First-principles data

ordered Mg₀.₄Cd₀.₆S₀.₂Te₀.₈ (No. 8), -2.4% strain along the [010] axis, no transverse cell relaxation | GGA-PBE | mh* (harmonic average over directions) 0.509 m0 | total energy per atom referenced to zero strain 4.111 meV atom⁻¹ | axial stress under uniaxial loading (tensile positive) -1.549 GPa
ordered MoS₀.₂₅Se₁.₇₅ (No. 8), biaxial ε∥ = +2.4%, (100) plane | GFN1-xTB (tight binding) | electron effective mass 0.93 m0
WIn₂B₂ (No. 44), [100]–[010] shear strain: +2.25% | PET-OMat-S (machine-learned potential) | total energy per atom referenced to zero strain 0.390 meV atom⁻¹ | shear stress τ 0.389 GPa
HfZrSnS₆ (No. 156) | LDA (remark: doubtful: it includes the strain energy of another functional's geometry) | formation energy -1.3 eV/atom
C40 VSi2 (P6422), -1.5% uniaxial strain along [11-20] | PET-OMat-S (machine-learned potential) | volume 13 Å³/atom; vs measured: unstrained VSi2 (P6422): volume 12.82 Å³/atom (diffraction)
ZrWB₄ (No. 187) | WC | theoretical electronic band gap 0.0 eV
ordered In₀.₅Al₀.₅P₀.₅Sb₀.₅ (No. 115) | WC | second-order elastic constant C33 85.41 GPa | second-order elastic constant C44 36.52 GPa
Cu₂AuBi (No. 216) | GGA-PBEsol | DOS within ~0.2 eV of EF 0.471 states/eV per atom | Fermi-surface average of vF 7.252 10⁵ m/s
alpha-quartz SiO2 (P3221) | RPBE (remark: doubtful: it includes the strain energy of another functional's geometry) | total energy with respect to the anatase phase -302.1 meV atom⁻¹
Ni4SiGe3 (Pm), +3.6% shear strain between [001] and [010] | PET-OMat-S (machine-learned potential) | total energy per atom referenced to zero strain 3.856 meV atom⁻¹ | shear stress τ 2.591 GPa
CuTe2Cl, sheet | HSE | theoretical Eg^dir 2.122 eV
Zr₃CN₂ (No. 12), lattice fixed to that of Ti₃CN₂ | r²SCAN | DOS within ~0.4 eV of EF 0.216 states/eV per atom